Computed values

Formula	Symmetry	Case	Functional	Result	experimental value
Sr4HfN4	P-1	-	PBE	formation energy -0.95 eV per atom	-
Fe2VTi3P3	Amm2, No. 38	-	r2SCAN	volume 12.8 Å³ per atom	-
NiHPO4·H2O	Cc, No. 9	-	r2SCAN+U+rVV10	formation energy -1.64 eV per atom	-
Ti2MnRbO6	C2/m, No. 12	-	r2SCAN+U+rVV10	largest atomic moment 3.27 μB; magnetisation 0.00 T; lead of parallel spins over the best other order -26 meV per magnetic atom	-
Hg2Ru3Pu4	P-3m1, No. 164	-	PBE	largest atomic moment 5.32 μB; magnetisation 1.15 T; size of the spin polarisation at Fermi level 83 %; lead of parallel spins over the best other order 14 meV per magnetic atom	-
GdNiSb	F-43m	-	r2SCAN	magnetic moment 0.00 μB per atom	-
manganese selenite	Pnma, No. 62	-	r2SCAN+U+rVV10	volume 12.2 Å³ per atom	volume 12.33 Å³/atom (diffraction)
CoCs2Cl6	Fm-3m, No. 225	-	r2SCAN+U	volume 29.9 Å³ per atom	-
magnesium hafnate	R-3, No. 148	-	r2SCAN0	theoretical band gap 7.93 eV	-
BeRh3Nb	Pm-3m, No. 221	-	r2SCAN	volume 13.7 Å³ per atom	-
Bi2Sn	R3m, No. 160	-	r2SCAN	magnetic moment 0.00 μB per atom	-
Fe2KN2	I4/mmm, No. 139	-	r2SCAN	theoretical band gap 0.00 eV	-
CoTiB	Pnma, No. 62	-	PBE	theoretical band gap 0.00 eV	-
SiCH6	R3, No. 146	-	r2SCAN+D4	theoretical least direct gap 6.96 eV	-
L21 MnNi2Sb	-	-	r2SCAN+rVV10	formation energy -0.21 eV per atom	-
pyrophanite (manganese titanate)	R-3, No. 148	transition: Néel	PBE force theorem	Curie-Weiss temperature by the force theorem -396 K; magnon bandwidth by the force theorem 24 meV; magnon speed by the force theorem 9.5 km/s	Curie-Weiss temperature -219 K (I, magnetic susceptibility), highest magnon energy 10.7 meV (at 2 K, by inelastic neutron scattering)